DFT-r2SCAN gives the Hf-In compound Hf₂In [P6₃/mmc, No. 194] a ρ_calc of 12.11 g cm⁻³, a crystal binding energy relative to isolated atoms of 5.22 eV per atom and an electronic density of states at the Fermi level N(E_F) of 1.017 per eV per atom. r2SCAN+U gives Ni₂Mn₅O₁₂ (nickel manganese oxide) [P2/m, No. 10] a G-modulus of 58 GPa and a modulus of elasticity in tension of 146 GPa. DFT-r2SCAN predicts that Mg₂₃ZnSb₄As₄N₈ [P4/mmm, No. 123] has a calculated band-gap energy of 1.39 eV. HSEsol gives Ag₆AuSc₅(SeO₄)₁₂ [C2/m, No. 12] a total magnetic moment per atom of 0.00 μB/atom. RPBE gives a (010)-oriented surface of Er-Pt-Ga compound Er₂Pt₉Ga₃ [C2/c, No. 15] a RPBE adsorption energy of O of 0.41 eV, a CO adsorption energy using the revised PBE functional of Hammer, Hansen and Nørskov of -1.25 eV and a RPBE adsorption energy of O relative to that of CO of 1.65 eV. r2SCAN+rVV10, against HSE06's band edges predicts that an antimony dopant on a tellurium site (Sb_Te) in Ag₂CdSiTe₃Se [Cm, No. 8] has a min(E_T − E_V, E_C − E_T) for the deepest defect level of 0.48 eV, an acceptor level above the VBM of 0.48 eV, a classical capture barrier height in the configuration coordinate diagram of 0.54 eV and an acceptor-related emission peak energy of 0.53 eV. r2SCAN+rVV10 predicts that antiferroelectric orthorhombic lead hafnate has a cell volume per atom of 13.9 Å³ per atom. When it is measured, the volume is 14.12 Å³/atom (diffraction). DFT-r2SCAN gives Y₁₆CuSi₁₁ (yttrium copper silicide) [P-4, No. 81] a calculated band-gap energy of 0.00 eV. DFT-r2SCAN predicts that K₄Ce₃O₇(O₂) [Cm, No. 8] has a formation energy per atom of -2.55 eV per atom. r2SCAN+U gives NiGa₃V₄O₁₆ (nickel gallium vanadium oxide) [P-1, No. 2] a G-modulus of 62 GPa and a modulus of elasticity in tension of 155 GPa. DFT-HSE06 predicts that Ac₅InAs₄ (actinium indium arsenide) [Cmcm, No. 63] has a calculated band-gap energy of 0.00 eV. DFT-r2SCAN gives BiIn₂O₃F₃(010) surface [P2/c, No. 13] a surface energy per unit area of 0.27 J/m². DFT-r2SCAN predicts that the Fe-Ga compound FeGa₄ [P4/mmm, No. 123] has a maximum on-site magnetic moment of 1.99 μ_B, a saturation magnetisation μ_0M_s of 0.00 T, an unsigned degree of spin polarisation at E_F of 0.00 % and an energy gain of the FM state over the most stable alternative spin configuration of -105 meV per magnetic atom. PBEsol against the same structure relaxed again gives ZrRhSb (zirconium rhodium antimonide) [Pnma, No. 62] (compare: structure) a ΔE (PBEsol) with respect to the trial's reported lower-lying structure of 159 meV/atom. the study of doping limits (r2SCAN+rVV10, against HSE06's band edges) predicts that SnGe₄ (tin germanide) [I4₁/a, No. 88] has an E_F − E_V at the p-type doping limit of -1.51 eV and a depth of the n-type pinning level below the bottom of the conduction band of -0.57 eV. the study of adsorption in BEEF-vdW (on RPBE's structures) gives a (001)-oriented surface of Nb-Pd-Pt-Au compound Nb₇Pd₄Pt₁₂Au₄ [Cm, No. 8] (slab: large) a BEEF-vdW error estimate for E_ads(H) of 0.09 eV, a BEEF-vdW ensemble standard deviation of the OH adsorption energy of 0.16 eV and a BEEF-vdW ensemble spread of the difference between the H* and OH* binding energies of 0.17 eV. r2SCAN+rVV10 gives Cd₄SiS₄Cl₄ [F-43m, No. 216] a ρ_calc of 4.30 g cm⁻³, an energy relative to competing phases of 74 meV/atom and a crystal binding energy relative to isolated atoms of 3.12 eV per atom. rev-vdW-DF2 predicts that arsenopyrite-type FeSbS has a ρ_calc of 7.03 g cm⁻³ and an energy relative to competing phases of -67 meV/atom. Experimentally, FeSbS (P21/c) has a density of 6.72 g/cm³ (gudmundite, mineral, specific gravity). DFT-r2SCAN gives the (001) surface of Na2NiCuAl4Si2 [I4/mmm] (no spin) a vacuum work function of 2.26 eV. DFT-r2SCAN predicts that the Sc-Ir-Ga compound ScIr₃Ga₂ [Cmmm, No. 65] has a formation energy per atom of -0.72 eV per atom. r2SCAN+rVV10 gives Sr₃Te₂Br₂ [I2₁3, No. 199] a cell volume per atom of 34.3 Å³ per atom. DFT-HSE06 predicts that zinc silicon phosphide [Pna2₁, No. 33] has a formation energy per atom of -0.39 eV per atom. Experimentally, ZnSiP2 (I-42d) has a formation enthalpy of -123.9 kJ/mol. the study of a defect (r2SCAN+rVV10, along one configuration coordinate) gives a phosphorus dopant on a selenium site (P_Se) in Be₃Se₂S [Cmc2₁, No. 36] a defect luminescence FWHM at 300 K of 0.44 eV and a Huang–Rhys parameter S of the defect center of 7.7. r2SCAN+rVV10 predicts that Ba₂La₂GeS₃ [Pmma, No. 51] has a cell volume per atom of 30.2 Å³ per atom.